As2 Pb1 S2 Te2 (R3m) by rev-vdW-DF2 → atomic volume 24.9 A^3/atom
η-AuSn<sub>4</sub> (Ccce) by MACE-MPA-0 (machine-learned potential) → atomic volume 26.2 A^3/atom [measured: AuSn4 (Aea2): volume 24.84 Å³/atom (diffraction)]
CaHBr (P4/nmm), -1% biaxial strain in the (001) plane by PBE+D3(BJ) → atomic volume 18.9 A^3/atom [measured: unstrained CaHBr (P4/nmm): volume 19.62 Å³/atom (diffraction)]
In1 N2 Sc1 (P4/mmm) by MACE-MPA-0 (machine-learned potential) → atomic volume 12.3 A^3/atom
Hf2Mo2CN (Cmmm) by MACE-MPA-0 (machine-learned potential) → atomic volume 14.2 A^3/atom
Ir1 Zn1 (Pm-3m) by DFT (r2SCAN) → atomic volume 13.6 A^3/atom
Hf1 O6 Pb2 Ti1 (P4/mmm) by RPBE → atomic volume 13.8 A^3/atom
silver tantalate (R-3c) by DFT (LDA) → atomic volume 11.6 A^3/atom [measured: AgTaO3 (R3c): volume 12.10 Å³/atom (diffraction)]
Co2 Ni1 Si6 (P-3m1), biaxial ε<sub>∥</sub> = -2.4%, (0001) plane by DFT (PBEsol) → atomic volume 12.2 A^3/atom
C1 Ge7 Si6 Ta2 (P3m1) by DFT (PBEsol) → atomic volume 20.2 A^3/atom
In2AsSb (P-4m2) by PET-OMAD-S (machine-learned potential) → atomic volume 31.4 A^3/atom
SnSiGe2 (P3m1), +2% biaxial strain in the (0001) plane by PET-OMAD-S (machine-learned potential) → atomic volume 25.5 A^3/atom
Si1 Sn1 (P3m1) by MACE-MPA-0 (machine-learned potential) → atomic volume 27.4 A^3/atom
Ga1 In4 Sb5 (Cm) by DFT (PBE) → atomic volume 35.2 A^3/atom
Au2 Ba1 (P6/mmm) by r2SCAN+D3(BJ) → atomic volume 27.9 A^3/atom [measured: volume 27.44 Å³/atom (diffraction)]
B1 Li1 Se2 (P3m1) by PBE+D3(BJ) → atomic volume 17.6 A^3/atom